Calculated properties

With DD-r²SCANH with spin-orbit coupling, we obtain for Y(OH)F2·H2O (P21/c) an excess of the least direct gap over the band gap by DD-r2SCANH of 0.00 eV.
With DFT-PBE, we obtain for Li$_2$MoO$_4$ (I$\bar{4}$2m) an energy of formation of -2.1 eV/atom. When Li2MoO4 (R-3) is measured, the formation enthalpy is -1520 kJ/mol, or -2.251 eV/atom (298.15 K, National Bureau of Standards evaluation of thermochemical measurements).